Sr2BeSb2 (I-42d)
functional: r2SCAN+rVV10
density: 4.86 g/cm³
energy above competing phases: 31 meV/atom
cohesive energy: 3.56 eV/atom

Ti2Th2La2RbCsO12 (Pmma)
functional: r²SCAN
density: 6.61 g/cm³
energy above competing phases: 39 meV/atom
cohesive energy: 6.71 eV/atom

CdSe2 (Pnnm)
functional: r2SCANh
volume: 25.4 Å³ per atom

Dy3CdO2B2H8Br4F (P3)
functional: r2SCAN+rVV10
density-of-states mass of the electrons: 0.78 mₑ
density-of-states mass of the holes: 5.15 mₑ
electrons' least distance to the next band, among the states near their edge: 0.12 eV
electron mass in the lightest direction: 0.42 mₑ
distance from the electrons' edge to the other spin's: 0.00 eV
electrons' distance to the next band at their edge: 0.15 eV

Na6MgS4O16 (P1)
functional: HSE
computed least direct gap: 7.35 eV

double perovskite tricalcium tungstate
functional: HSE
computed least direct gap: 4.91 eV

diopside (CaMgSi2O6) (C2/c), ion: Mn2+, site: Ca
functional: a hybrid's calculation of manganese's light (HSE06 ΔSCF on r2SCAN+U's structure, scaled to measurement)
energy of Mn²⁺'s emission: 2.16 eV

titanium dioxide(H)
functional: r²SCAN
computed least direct gap: 3.08 eV
lab value: TiO2 (anatase, I41/amd): smallest direct gap = 3.98 eV (experiment quoted from earlier work)

Bi7Se11 (R-3m)
functional: r2SCAN+rVV10
volume: 29.1 Å³ per atom

TlNiY (Pmma)
functional: r²SCAN
magnetic moment: 0.00 μB per atom

La3BC2O (Cmcm)
functional: r²SCAN
magnetic moment: 0.00 μB per atom

Ba3PbBi4O12 (R-3)
functional: r²SCAN
density: 8.31 g/cm³
cohesive energy: 4.38 eV/atom